DFT results

With LDA, we obtain for 2H-WSe2 [No. 194] (under 1.5 GPa) an atomic volume of 19 A^3/atom. In the lab, WSe2 (P63/mmc) at ambient pressure shows a volume of 20.26 Å³/atom (diffraction). Calculations on BaIrRhC2 [I-4m2] with PET-OMat-S (machine-learned potential) yield an atomic volume of 17 A^3/atom. With LDA, we obtain for Zn2MgS2Te [No. 156] an atomic volume of 23 A^3/atom. With PBEsol, we obtain for orthorhombic ZnGeN2 [Pna21] (-1% uniaxial strain along [100]) an atomic volume of 11 A^3/atom. Measurements on unstrained ZnGeN2 (Pna21) find a volume of 11.40 Å³/atom (diffraction). With r2SCAN, we obtain for Mn2CaAs2 [No. 164] ((0001)-plane biaxial strain: +2%) (remark: not the ground state) an atomic volume of 23 A^3/atom. Calculations on Au2RbK2CsP2 [No. 6] ((001)-plane biaxial strain: +1%) with PET-MAD-S 1.6 (machine-learned potential) yield an atomic volume of 31 A^3/atom. Calculations on Ga2B4N3P3 [C222] with LDA yield an atomic volume of 10 A^3/atom. Calculations on Zr2N2O [No. 139] with PBEsol (remark: doubtful: it relaxed to a cell whose proportions differ from the given one's by over 8%) yield an atomic volume of 18 A^3/atom. Calculations on zinc blende CdTe ((111)-plane biaxial strain: -1%) with Stillinger-Weber (force field) yield an atomic volume of 34 A^3/atom. In experiments on unstrained CdTe (F-43m), the volume is 34.01 Å³/atom (diffraction). With PET-OMat-S (machine-learned potential), we obtain for VW [No. 221] an atomic volume of 15 A^3/atom. With PBEsol, we obtain for ZnCu2Y2 [No. 71] an atomic volume of 19 A^3/atom. With rVV10, we obtain for YLu2F3Br6 [C2/m] (-1% uniaxial strain along [001]) an atomic volume of 28 A^3/atom. Calculations on Be4Se3S [Amm2] with B1WC yield an atomic volume of 17 A^3/atom. Calculations on AuWZr2 [No. 225] with PBEsol yield an atomic volume of 19 A^3/atom. Calculations on Cd5SeTe4 [R3m] (-3% biaxial strain in the (0001) plane) with r2SCAN+D3(BJ)-ATM yield an atomic volume of 32 A^3/atom. With rev-vdW-DF2, we obtain for Bi3AuNi [No. 11] an atomic volume of 25 A^3/atom. With LDA, we obtain for Ca3Sb2 [No. 164] an atomic volume of 31 A^3/atom. With GFN1-xTB (tight binding), we obtain for In5N4P [No. 160] (under 5 GPa) an atomic volume of 18 A^3/atom. Calculations on RuLaSi [No. 129] with PBEsol yield an atomic volume of 21 A^3/atom. When it is measured, the volume is 20.92 Å³/atom (diffraction). Calculations on Mn3CoNi2 [Pmmm] with PBEsol (remark: not the ground state) yield an atomic volume of 10 A^3/atom. With PBEsol, we obtain for ZrHf2GeO8 [No. 121] an atomic volume of 11 A^3/atom. Calculations on YKSSe [No. 160] with WC yield an atomic volume of 26 A^3/atom. Calculations on VPt [P4/mmm] (+2% uniaxial strain along [001]) with MEAM (force field) yield an atomic volume of 14 A^3/atom. As measured, unstrained VPt (P4/mmm) has a volume of 14.08 Å³/atom (diffraction). With r2SCAN, we obtain for CsRb3K2As2 [P3m1] (+2% uniaxial strain along [0001]) an atomic volume of 42 A^3/atom. Calculations on Bi2Se5 [Fdd2] with PBEsol yield an atomic volume of 34 A^3/atom. Calculations on Li2O [Pnma] (+1% uniaxial strain along [010]) with r2SCAN+D4 yield an atomic volume of 8 A^3/atom. Experiment gives unstrained Li2O (Fm-3m) a volume of 8.26 Å³/atom (diffraction). Calculations on Hf2GeN4 [No. 122] with BEEF-vdW yield an atomic volume of 13 A^3/atom. With HSE06, we obtain for Sc3Y [No. 194] an atomic volume of 27 A^3/atom. Calculations on CdLaAuGa [F-43m] with PBEsol yield an atomic volume of 22 A^3/atom. With PET-OMat-S (machine-learned potential), we obtain for SnTi3 [No. 59] an atomic volume of 18 A^3/atom. Calculations on BaBiAsB2O7 [R3] with PBEsol yield an atomic volume of 13 A^3/atom. With WC, we obtain for LiAgNaSb [No. 186] ((0001)-plane biaxial strain: +1%) an atomic volume of 22 A^3/atom.